Computed values

1. LaSrAsSe (space group P4/mmm): r2SCAN+rVV10 density 5.30 g/cm³, energy above competing phases 46 meV/atom, cohesive energy 5.05 eV/atom
2. V2Mg2O7 (space group C2/m): r2SCAN+rVV10 volume 12 Å³/atom; vs measured: V2Mg2O7 (P-1): volume = 12.13 Å³/atom (diffraction)
3. RbAu4Sn5 (space group P63/mmc), (0001) surface: r2SCAN meta-GGA work function 1.5 eV
4. AlSb grown at 500 °C (anion share 1) with Be at a doping level of 10^19.3 cm⁻³: VASP (PBEsol with hybrid band edges) log10 of the holes per cm³ 19.30, supersaturation 0.271 eV
5. 4H-SiC, doped with 10^16.7 cm⁻³ In, grown at 1550 °C with anion share 1 and 10^−1 bar of hydrogen: VASP (PBEsol) (remark: hydrogen from H2 or its compound with the anion, whichever gives it the lower chemical potential; in holes, at the solubility limit) log10 of the doping limit per cm³ 13.15
6. Si, doped with 10^19.9 cm⁻³ B, grown at 750 °C: VASP (PBEsol with hybrid band edges) log10 of the holes per cm³ 19.90, acceptor level 0.0274 eV, supersaturation 0.401 eV
7. SnPtY (space group P-62m): r2SCAN meta-GGA energy of formation -1.2 eV/atom
8. Na3WO4Cl (space group P4/nmm): r2SCAN meta-GGA energy of formation -2.3 eV/atom
9. Nb6TiS8 (space group P2/m): r2SCAN meta-GGA largest atomic moment 1.07 μB, magnetisation 0.00 T, size of the spin polarisation at Fermi level 0.0 %, lead of parallel spins over the best other order -30 meV per magnetic atom
10. gamma-SnF2: r2SCAN, averaged at 300 K mean hole mass 1.81 mₑ
11. YTl2NaF6 (space group Fm-3m): HSE06 hybrid DFT calculated band gap 5.8 eV
12. Ti4N5 (space group P-1): r2SCAN meta-GGA calculated band gap 0.0 eV